Simulation summary

In experiments on TeO3 (R-3c), the volume is 11.35 Å³/atom (diffraction).
Q: What does WC give for tellurium(VI) oxide (TeO₃) in R3̄c, No. 167?
A: The cell volume per atom is 11.5 A^3/atom.

Experiment gives Fe2O3 (R-3c) a volume of 10.04 Å³/atom (diffraction).
Q: What does r²SCAN give for Fe2O3 in R-3c (remark: doubtful: two programs disagree under PBEsol)?
A: The cell volume per atom is 8.6 A^3/atom.

Measurements on LaIr2 (Fd-3m) find a volume of 18.92 Å³/atom (diffraction).
Task: estimate the HSE06 result for C15 LaIr₂.
Answer: cell volume per atom 18.8 A^3/atom

Task: estimate the r²SCAN result for La₆Ge₂Se₃S in C2, No. 5.
Answer: cell volume per atom 29.0 A^3/atom

Task: estimate the PET-MAD-S 1.6 (machine-learned potential) result for PbZrF6 in Fm-3m.
Answer: cell volume per atom 22.5 A^3/atom

Task: estimate the PET-OMat-S (machine-learned potential) result for ZrCuGa₅ in P4/mmm, No. 123.
Answer: cell volume per atom 17.3 A^3/atom

Task: estimate the r²SCAN result for MgCd₂Zn₃Te₆ in P3m1, No. 156.
Answer: cell volume per atom 31.6 A^3/atom

Q: What does PBEsol give for In₂AlSb₃ in P3m1, No. 156?
A: The cell volume per atom is 32.7 A^3/atom.